DFT results

Within PBE, beta-RbCrCl₃ is found to have a mean atomic volume of 28.1 Å^3/atom.
In experiments on Sr3GaP3 (Cmce), the volume is 26.57 Å³/atom (200 K, diffraction). orthorhombic Sr₃GaP₃ (Cmce) was studied in r2SCANh, where its mean atomic volume equals 26.7 Å^3/atom.
Ca3Fe3O8 (Pm) was studied in a learned potential, on a structure that the potential relaxed and DFT didn't, where its volume of the MLFF-optimized structure without DFT optimization equals 11.34 Å^3/atom, its MLIP formation energy (MLIP-relaxed structure, no DFT relaxation) equals -2.373 eV atom⁻¹ and its ΔE_MLIP vs. competing phases (MLIP-relaxed, not DFT-relaxed) equals 25 meV atom⁻¹.
Ca(BF4)F (I-4m2) was studied in HSE06, where its mean atomic volume equals 14.8 Å^3/atom.
Within r2SCAN, monoclinic NaLiMg₂N₂ (P2₁/m) is found to have a decomposition energy ΔE_d (compound minus competing phases) of 74 meV atom⁻¹.
Cs6Tl2Pb3Sn4 (P1) was studied in HSE06, where its calculated band gap equals 0.89 eV.
CuAl2-type TiN₂ was studied in PBE, where its E_form equals -0.73 eV atom⁻¹.
Within r2SCAN, orthorhombic FeGe₂As (I2₁2₁2₁) is found to have a net spin moment of 0.00 μ_B/atom.
rhombohedral Hg₃(BO₃)₂ (R-3c) was studied in r2SCAN+rVV10, where its K_0 equals 52 GPa.
cubic Th₃Sn₂Te₂ (I2₁3) was studied in PBE, where its crystallographic density D_x equals 9.31 g/cm^3, its decomposition energy ΔE_d (compound minus competing phases) equals 40 meV atom⁻¹, its atomisation energy per atom equals 5.15 eV atom⁻¹ and its DOS at E_F equals 0.44 per eV per atom.
Th(AsO4)Cl (C2/m) was studied in HSE06, where its calculated band gap equals 5.67 eV.
Within r2SCAN, orthorhombic Ho₃Ni₃Ga (Cmcm) (remark: 4f moments left out) is found to have a net spin moment of 0.00 μ_B/atom.